Computed values

| Crystal | Symmetry | Case | Theory | Remark | Result | experiment |
|---|---|---|---|---|---|---|
| GeSe | - | sheet | DFT-LDA | - | E_vac − E_CBM 3.53 eV | - |
| SnSiO3 | R32 | - | MACE-MPA-0 (machine-learned potential) | - | mean atomic volume 11.5 Å3/atom | - |
| Nb₂Se₅ | I4/mmm | - | DFT (PBEsol) | - | density of states N(E) averaged over approximately EF ± 0.2 eV 0.532 states/eV per atom | - |
| Fe4PtNi3 | C2/m | +0.5% biaxial strain in the (001) plane | DFT (PBE) | - | total magnetic moment per atom 1.63 Bohr magnetons per atom | - |
| PbGeCSi | R3m | - | SevenNet-l3i5 (machine-learned potential) | - | mean atomic volume 18.6 Å3/atom | - |
| In₆Ga₆TeS₂Se₉ | P31m | +1.2% biaxial strain in the (0001) plane | PBE+D3(BJ) | - | out-of-plane strain normal to (0001) -0.673 % | - |
| ZrRu₃Si₂Ge₂ | Pm | on the lattice of ZrPt3Si2Ge2 | TPSS | - | density of states N(E) averaged over approximately EF ± 0.2 eV 0.577 states/eV per atom | - |
| In3Ga3N4As2 | P3m1 | - | DFT (PBEsol) | - | mean atomic volume 16.9 Å3/atom | - |
| NaCl-type tin antimonide | - | +1% uniaxial strain along [111] | MACE-MPA-0 (machine-learned potential) | - | mean atomic volume 29.4 Å3/atom | unstrained SnSb (Fm-3m): volume 28.79 Å³/atom (diffraction) |
| MoCrSb₄ | P2/m | -1% biaxial strain in the (001) plane | PET-OMat-S (machine-learned potential) | - | mean atomic volume 23.0 Å3/atom | - |
| Ba₂ZnTeO₆ | Fm-3m | +2% biaxial strain in the (001) plane, other dimensions held | DFT (PBEsol) | - | average nearest-neighbor distance ⟨dNN⟩ 2.168 angstrom; minimum first-shell distance around O 1.964 angstrom; longest O bond length in the first coordination shell 2.189 angstrom | - |
| 1T-hafnium disulphide | P-3m1 | - | DFT-LDA | - | mean atomic volume 20.7 Å3/atom | - |
| lithium hafnate | C2/m | +1% biaxial strain in the (001) plane | PET-OMAD-S (machine-learned potential) | - | E_strained − E_unstrained 2.103 meV atom⁻¹; average in-plane normal stress (+ tensile, − compressive) 3.137 GPa | - |
| vanadium ditelluride | - | two-dimensional crystal, on the lattice of MoTe2 | DFT (PBE) | - | total magnetic moment per atom 0.33 Bohr magnetons per atom | - |
| TaVS₂Se₂ | P3m1 | at 1.5 GPa | r2SCAN meta-GGA | - | total magnetic moment per atom 0.16 Bohr magnetons per atom | - |
| Zn₂SnSiO₆ | R3 | - | rigid-ion Morse (force field) | - | elastic stiffness constant C44 41.49 GPa; VRH Poisson's ratio 0.313; aggregate compressional wave velocity VP 6.379 km/s; aggregate shear-wave velocity VS 3.326 km/s; elastic Debye temperature θD 512.1 K | - |
| CdMnO₂ | R-3m | at 10 GPa | r2SCAN meta-GGA | - | total magnetic moment per atom 1.25 Bohr magnetons per atom | - |
| MgGa₂GeN₄ | I-4 | - | HSE06@PBE | - | computed minimum direct band gap 3.260 eV | - |
| Sc3Al2InN6 | C2/m | - | DFT (PBEsol) | - | mean atomic volume 10.6 Å3/atom | - |
| willemite-II silicon nitride | - | -1.2% uniaxial strain along [111] | DFT (PBE) | doubtful | conduction-band effective mass 0.77 m_0 | Si3N4 (amorphous): electron mass 0.5 m_e (film, approximate value) |
| β-cobalt | - | -1.5% uniaxial strain along [110] | PET-OMat-S (machine-learned potential) | - | E_strained − E_unstrained 2.085 meV atom⁻¹; applied uniaxial stress (σ > 0 for tension) -4.185 GPa | - |
| indium(III) arsenate | P3₁21 | - | SevenNet-0+D3(BJ) (machine-learned potential) | - | elastic stiffness constant C44 8.39 GPa; VRH Poisson's ratio 0.337; aggregate compressional wave velocity VP 2.666 km/s; aggregate shear-wave velocity VS 1.323 km/s; elastic Debye temperature θD 179.2 K | - |
| niobium arsenide | I4₁md | - | LAK | - | lowest q = 0 optical phonon frequency ν_opt (minus sign if imaginary) 145.2 cm-1 | - |
| zirconium orthosilicate | Cmmm | at 6 GPa | DFT (PBE) | - | conduction-band effective mass 0.59 m_0 | - |
| In2CS | P3m1 | +2% biaxial strain in the (0001) plane | r2SCAN+D3(BJ) | - | mean atomic volume 21.3 Å3/atom | - |
| YZrNO2 | Pmma | - | HSE06@PBE | - | computed minimum direct band gap 2.384 eV | - |
| Ta₃Nb₂C₅ | C2/m | - | DFT (PBE) | - | density of states N(E) averaged over approximately EF ± 0.2 eV 0.340 states/eV per atom | - |
| magnesium tin nitride | R3m | +3% biaxial strain in the (11-20) plane, other dimensions held | DFT-LDA | - | E_strained − E_unstrained 20.89 meV atom⁻¹; average in-plane normal stress (+ tensile, − compressive) 7.469 GPa | - |
| NbSi₅C₆ | P3m1 | - | GFN1-xTB (tight binding) | - | lowest q = 0 optical phonon frequency ν_opt (minus sign if imaginary) 76.06 cm-1 | - |
| Ge4SSe7 | C2 | +1.5% biaxial strain in the (010) plane | r2SCAN meta-GGA | - | computed band-gap energy 2.11 eV | - |
| Sr₂MgReO₆ | Fm-3m | +1.2% shear strain between [001] and [110] | DFT (PBE) | - | total magnetic moment per atom 0.10 Bohr magnetons per atom | - |
| Hf₃SnSSe₇ | - | two-dimensional crystal | HSE03 | - | IP 6.11 eV | - |